First-principles data

| formula | symmetry | observed | theory | calculated electronic band gap [eV] |
|---|---|---|---|---|
| tetragonal TaScBa2O6 | P4/mmm | TaScBa2O6 (Fm-3m): band gap 4.66 eV (powder, diffuse reflectance) | HSEsol | 2.37 |